First-principles data

According to PBE, MgCdSn2O4 in Pm (on the lattice of MgCdZn2O4) has a theoretical energy gap of 0.47 eV.
At the r²SCAN level, L12 Pt3In in Pm-3m (+1.6% biaxial strain in the (111) plane) (remark: doubtful: it includes the strain energy of another functional's geometry) shows an E_strained − E_unstrained of 1.192 meV atom⁻¹.
At the PBEsol level, ordered NaSbTe0.5Se1.5 in Pm (-3% biaxial strain in the (001) plane, other dimensions held) (remark: doubtful) shows a ⟨ε∞⟩ of 13.67 and a direction-averaged n(0) of 3.697.
According to PBE, CuPt-type In0.5Ga0.5As (-1% biaxial strain in the (0001) plane) has a lowest zone-centre optic mode frequency (negative when imaginary) of 48.44 cm-1.
At the PBE level, K5CoP2 in P63/mmc shows an E_f of -0.18 eV per atom.
According to HSEsol, GaAlBN3 in P3m1 has a theoretical smallest direct gap of 4.737 eV.
According to PBE, SnZrGe2Si2N8 in Pm (+3% biaxial strain in the (010) plane, other dimensions held) has an average nearest-neighbor distance of 1.862 angstrom, a distance from tin to the closest atom in its first coordination shell of 2.021 angstrom and a distance from Sn to its farthest first-shell neighbor of 2.094 angstrom.
According to PBE, PbSb2O6-type SrSb2O6 in P-31m (+1.5% biaxial strain in the (0001) plane) has an a-axis length of 5.434 angstrom, a c-axis lattice parameter of 5.389 angstrom, a density of 5.147 g/cc, an average nearest-neighbor distance of 2.097 angstrom, a distance from strontium to the closest atom in its first coordination shell of 2.595 angstrom and a distance from Sr to its farthest first-shell neighbor of 2.595 angstrom. Measurements on unstrained SrSb2O6 (P-31m) find a = 5.272, c = 5.366 Å.
According to PBEsol, CuSe in P42/mmc has an E_f of -0.06 eV per atom. As measured, CuSe (α, P63/mmc) has a formation enthalpy of -39.5 kJ/mol (298.15 K, direct synthesis calorimetry).
At the PBEsol level, FePt2Pd in P4/mmm shows a density of electronic states g(E) within roughly 0.2 eV on either side of the Fermi level of 1.152 states/eV per atom, a Fermi-surface average of vF of 2.954 10⁵ m/s, a spin polarization around the Fermi energy of -39.38 % and a maximum site-projected spin moment of 3.205 μB.
According to HSE06, ordered Ge0.25Si0.75 in P-4m2 (+3.6% biaxial strain in the (100) plane, other dimensions held) has a theoretical smallest direct gap of 1.081 eV.
At the PBE level, In6SbAs5 in P3m1 (-1% uniaxial strain along [0001]) shows an average volume per atom of 30.4 A^3/atom.
At the PET-OMAD-S (machine-learned potential) level, ordered CdS0.5Se0.25Te0.25 in Pm (at 0.5 GPa) shows an average volume per atom of 27.5 A^3/atom.
According to optB88-vdW, MgGePb2N4 in Ama2 has a theoretical energy gap of 0.00 eV.
At the PBE+D3(BJ) level, SnSSe in P3m1 (on the lattice of ZrSSe) shows a c33 of 42.79 GPa and a c44 of 12.37 GPa.
According to PBEsol, LaAl2 in P6/mmm has a theoretical energy gap of 0.00 eV. As measured, LaAl2 (Fd-3m) has a band gap of 0 eV (a metal, no gap).
At the PET-OMat-S (machine-learned potential) level, Ge3SiO8 in P2 shows an average volume per atom of 9.1 A^3/atom.
According to SevenNet-0 (machine-learned potential), HfSnO4 in Pnc2 has an E_f of -2.62 eV per atom.
At the PBE level, cubic EuTiO3 (+2% uniaxial strain along [110], other dimensions held) shows a maximum site-projected spin moment of 6.499 μB, an E_strained − E_unstrained of 4.058 meV atom⁻¹ and a uniaxial normal stress (compression negative) of 5.735 GPa.
According to WC, a two-dimensional structure of In2GaSe3 (-0.5% uniaxial strain along a shortest lattice vector) has a conduction-band effective mass of 0.17 m_0.
At the PBE level, Ag4SiCO6 in C2 shows an E_f of -0.89 eV per atom.
According to PBEsol, a sheet of FeI2 has a density of electronic states g(E) within roughly 0.2 eV on either side of the Fermi level of 1.131 states/eV per atom, a spin polarization around the Fermi energy of -97.53 % and a maximum site-projected spin moment of 3.358 μB.
At the HSE06@PBE level, wurtzite AlAs (+1.5% shear strain between [0001] and [11-20]) shows a theoretical smallest direct gap of 2.496 eV. In the lab, unstrained AlAs (zinc blende, F-43m) shows a smallest direct gap of 3.03 eV (300 K).
According to RPBE, BaSnTi2O6 in Amm2 (remark: doubtful: it relaxed to a cell whose proportions differ from the given one's by over 8%) has a hole eff. mass (directional harmonic avg.) of 1.578 m_0.
At the LDA level, Ge6SeTe5 in Cm (-2% biaxial strain in the (001) plane) shows an E_strained − E_unstrained of 4.553 meV atom⁻¹ and an average in-plane stress (tensile positive) of -1.233 GPa.
At the r²SCAN level, Sc3GaO6 in R3 shows a theoretical smallest direct gap of 4.928 eV.
According to PET-OMat-S (machine-learned potential), HfRuN2 in P4/mmm has a lowest zone-centre optic mode frequency (negative when imaginary) of -128.0 cm-1.
At the LDA level, Fe2Ni in P-3m1 (-3.6% biaxial strain in the (0001) plane, other dimensions held) shows a net magnetization of 1.94 μB per atom.
According to SevenNet-0 (machine-learned potential), Fe2RuNi in R-3m has a lowest zone-centre optic mode frequency (negative when imaginary) of 32.28 cm-1.
At the PBEsol level, HfTiNbN3 in Imm2 shows a density of electronic states g(E) within roughly 0.2 eV on either side of the Fermi level of 0.352 states/eV per atom.
According to r²SCAN+rVV10, Na2Cu2MoO6 in C2 (remark: doubtful: it includes the strain energy of another functional's geometry) has an E_f of -1.56 eV per atom.
At the PBE level, Ta2NbWCo12 in I4/mmm (+1.6% biaxial strain in the (001) plane) shows a theoretical energy gap of 0.00 eV.